SrMgLiSi2 (P42/mmc) / PET-OMat-S (machine-learned potential) (remark: without LO-TO splitting) / ω_max(Γ) 394 1/cm
La2Ni4AlSi3 (No. 115) / r2SCAN / density ρ 6.338 g/cc / average nearest-neighbor distance ⟨d_NN⟩ 2.536 Å / unit cell dimension a 4.088 Å / length of lattice vector c 9.780 Å / average distance from the Al site to its 4 nearest neighbors 2.419 Å
LaPdCuZn (R3m), -1% biaxial strain in the (0001) plane / HSE06 / D(E) averaged from about 0.2 eV below to about 0.2 eV above E_F 0.473 states/eV per atom / mean Fermi velocity ⟨v_F⟩ 5.918 10⁵ m/s / energy relative to the unstrained structure 2.110 meV atom⁻¹ / average in-plane normal stress (+ tensile, − compressive) -1.539 GPa
K4HClBr2 (No. 10) / HSE06 / calculated band gap E_g 4.98 eV
Hf4ZrS9Te (No. 156), -1% equibiaxial strain in (0001) / HSE06+D3(BJ) / D(E) averaged from about 0.4 eV below to about 0.4 eV above E_F 0.144 states/eV per atom
Hg2SnGeBi3P (No. 1) / vdW-DF2 (remark: doubtful: it includes the strain energy of another functional's geometry) / E_form 0.26 eV/atom
Ir7Pt (No. 42) / PET-OMat-S (machine-learned potential) / mean atomic volume 14.7 Å³ per atom
YTaN2O (P4mm), at 10 GPa / TPSSh / calculated band gap E_g 1.45 eV; vs expt.: YTaN2O (alloy, Pnma) at ambient pressure: band gap = 2.1 eV (diffuse reflectance)
ThBi (No. 74) / PBEsol / mean atomic volume 29.4 Å³ per atom
Bi2TeO6 (No. 41), +1.5% equibiaxial strain in (001), other strain components zero / r2SCAN / electron effective mass 0.48 m0
RbErS2 (No. 166), 6 GPa / SOGGA / largest on-site spin moment 2.733 μ_B
Pt2S3 (No. 166), 4.5 GPa / r2SCAN+D3(BJ) / mean atomic volume 16.6 Å³ per atom
Sr2Ta2O7 (No. 36), +3% equibiaxial strain in (001), other strain components zero / PBEsol (remark: doubtful) / hole effective mass (harmonic mean over directions) 2.032 m0
WAu3 (No. 59), ε_[010] = +1.5%, uniaxial / LAK / D(E) averaged from about 0.2 eV below to about 0.2 eV above E_F 1.005 states/eV per atom
B6P5As (No. 8), shear strain of +2.25% between the [001] and [010] directions / r2SCAN / hole effective mass (harmonic mean over directions) 0.264 m0 / energy relative to the unstrained structure 3.268 meV atom⁻¹ / shear stress 3.888 GPa
TaNb7 (I4/mmm) / HISS+SOC / calculated band gap E_g 0.00 eV